sodium stannite [P2₁/c, No. 14] by hybrid DFT (HSE06) → computed smallest direct band-gap energy Eg,dir 2.47 eV
bismuth sulfobromide [Pmmn, No. 59] by HSE06+D3 → computed smallest direct band-gap energy Eg,dir 2.15 eV, mass density 6.11 g cm⁻³, energy relative to competing phases 79 meV/atom [measured: BiSBr (Pnma): smallest direct gap = 2.03 eV (film, photothermal deflection spectroscopy), density = 6.83 g/cm³ (298 K, X-ray)]
HgBiCsSe₃ [Cmcm, No. 63] by hybrid DFT (HSE06) → computed smallest direct band-gap energy Eg,dir 1.87 eV
Al₂Y₂O₅Cl₂ [I4/mmm, No. 139] by r2SCAN+D4 → computed smallest direct band-gap energy Eg,dir 4.23 eV
SrLiN [P4/nmm, No. 129] by hybrid DFT (HSE06) → computed smallest direct band-gap energy Eg,dir 1.76 eV
MoAgCsS₄ [I-4, No. 82] by r2SCAN+rVV10 → computed smallest direct band-gap energy Eg,dir 1.84 eV
LaMoSbO6 [P-421m] by hybrid DFT (HSE06) → computed smallest direct band-gap energy Eg,dir 4.24 eV
Pb3Ti2O7 [Imm2] by hybrid DFT (HSE06) → computed smallest direct band-gap energy Eg,dir 3.66 eV
Ga₂SrP₂ [R-3m, No. 166] by DFT (PBE) → computed smallest direct band-gap energy Eg,dir 0.18 eV
LuCl3 [Cmcm] by hybrid DFT (HSE06) → computed smallest direct band-gap energy Eg,dir 5.19 eV
Na₃HTe [P6₃/mmc, No. 194] by hybrid DFT (HSE06) → computed smallest direct band-gap energy Eg,dir 3.47 eV
Ba2PbZrO6 [R-3] by hybrid DFT (HSE06) → computed smallest direct band-gap energy Eg,dir 3.82 eV, computed Eg (with SOC) 3.76 eV